Simulation summary

Crystal & Symmetry & Case & Functional & Volume [Å³ per atom] & experiment \\
\hline
PtAg2Au & P4/mmm & - & HSE12 & 16.8 & - \\
Mg2Ti2Zr & I4/mmm & - & DFT-HSE06 & 20.4 & - \\
Ti2PtSi2 & C2/m, No. 12 & - & DFT-r2SCAN & 14.9 & - \\
NaMgBN2 & I-4m2, No. 119 & - & SevenNet-l3i5 (machine-learned potential) & 15.2 & - \\
AuLi & I41/amd, No. 141 & - & DFT-PBEsol & 15.1 & - \\
TiVCo2Sb2 & P-4m2, No. 115 & - & MACE-MPA-0 (machine-learned potential) & 16.6 & - \\
MgLa2Al & P4/mmm, No. 123 & - & mBEEF & 28.8 & - \\
ordered AlP0.4As0.6 & Imm2, No. 44 & - & OFR2 & 21.7 & - \\
Ca3HgF8 & Pm-3m, No. 221 & - & mBEEF & 14.2 & - \\
chalcopyrite CuGaSe2 & I-42d & +0.8% uniaxial strain along [100] & DFT-HSE06 & 22.2 & unstrained CuGaSe2 (I-42d): volume = 21.76 Å³/atom (293 K, diffraction) \\
CaF2-type nickel disilicide & - & uniaxial strain ∥ [110]: +2% & MACE-MPA-0 (machine-learned potential) & 13.6 & unstrained NiSi2 (Fm-3m): volume = 13.17 Å³/atom (diffraction) \\
Ti3Ag5 & Amm2 & - & EAM (force field) & 17.5 & - \\
Ti2ZnGe3 & Amm2, No. 38 & ε_biax = +2% in the (100) plane & DFT-HSE06 & 16.0 & - \\
GaAl2BP4 & R3m, No. 160 & - & PET-OMat-S (machine-learned potential) & 18.6 & - \\
Hf2N2S & P-3m1, No. 164 & at 6 GPa & OFR2 & 13.5 & - \\
NiRhAl3 & Cmcm, No. 63 & - & DFT-HSE06 & 13.2 & - \\